Computed values

Compound & Space group & Theory & Remark & Result & experiment \\
\hline
monoclinic TaRuSr2O6 (001) & P21/c, no. 14 & DFT (r2SCAN) & may be polar & specific surface energy 1.37 J/m2 & - \\
tetragonal Hg2GeSe4 & I-42m, no. 121 & hybrid DFT (HSE06) & - & cell volume per atom 28.9 Å3/atom & Hg2GeSe4 (I-4): volume = 25.87 Å³/atom (150 K, diffraction) \\
cubic In2HgO4 & Fd-3m, no. 227 & Boltzmann equation in r2SCAN & - & coherence fraction κC/(κP + κC) at 300 K from r2SCAN BTE calculations 10.21 %; lattice thermal conductivity anisotropy ratio κ_max/κ_min at 300 K (BTE, r2SCAN) 1.00; lowest directional κL at 300 K (r2SCAN, phonon BTE) 4.30 W m⁻¹ K⁻¹; mean phonon Γ/ω at 300 K (r2SCAN BTE) 2.30 %; orientation-averaged phonon thermal conductivity at 300 K from r²SCAN Boltzmann transport calculations 4.30 W m⁻¹ K⁻¹; isotropically averaged lattice contribution to the thermal conductivity for a crystallite size of 20 nm at 300 K (DFT, r2SCAN) 2.49 W m⁻¹ K⁻¹ & - \\
Al2GeS & Pna21 & hybrid DFT (HSE06) & - & calculated electronic band gap 2.18 eV & - \\
orthorhombic NaP & P212121, no. 19 & hybrid DFT (HSE06) & - & heat of formation -0.44 eV/atom & - \\
two-layer pseudowollastonite (CaSiO3) & - & r2SCANh & - & calculated direct band gap 6.38 eV; mass per unit volume 2.94 g/cm³; energy above the lowest-energy combination of other phases 17 meV per atom & density = 2.905 g/cm³ (α, pseudowollastonite) \\
orthorhombic CdMg2S3 & Fdd2, no. 43 & hybrid DFT (HSE06) & - & calculated direct band gap 3.61 eV & - \\
orthorhombic Ni3Ta2S8 & Pbam, no. 55 & hybrid DFT (HSE06) & - & calculated electronic band gap 1.09 eV & - \\